First-principles data

[r2SCAN meta-GGA] Ca4SnSe5 (I4): volume = 26.6 Å3/atom
[r2SCAN meta-GGA] Sr2ZnGe2OSe6 (P-42_1m): volume = 26.1 Å3/atom
[r2SCAN meta-GGA] YSc(PO4)2 (I-4m2): volume = 11.3 Å3/atom
[r²SCAN+rVV10] RuVN (P3m1): volume = 10.2 Å3/atom
[r2SCAN meta-GGA] MgZrIr2Sb2 (P-4m2): volume = 20.7 Å3/atom
[r2SCAN meta-GGA] Hf2Nb3C4 (C2/m): volume = 12.9 Å3/atom
[r²SCAN+rVV10] CsTa3SnSb4 (P6/mmm): volume = 29.4 Å3/atom
[r²SCAN+rVV10] TlMgCl3 (Cmcm), no spin: volume = 24.0 Å3/atom
[HSE06+D3] Cd2SnS4 (I-42m): volume = 25.2 Å3/atom
[r2SCAN meta-GGA] WGa4 (Im-3m): volume = 20.0 Å3/atom
[r²SCAN+rVV10] Be2PoTe (Pmc2_1): volume = 23.6 Å3/atom
[r2SCAN meta-GGA] Na2WO4 (Cmcm): volume = 15.0 Å3/atom; vs expt.: Na2WO4 (Fd-3m): volume = 13.59 Å³/atom (298 K, diffraction)
[r2SCAN meta-GGA] Cu2ZnGeO4 (Pc): volume = 11.8 Å3/atom
[DFT (PBE)] CsTi2Se3S (R-3m): volume = 28.5 Å3/atom
[r2SCAN meta-GGA] ZnHTe (P3m1): volume = 20.0 Å3/atom
[r²SCAN+rVV10] Cs3Cu2I5 (Pnma): volume = 41.5 Å3/atom; vs expt.: volume = 42.61 Å³/atom (diffraction)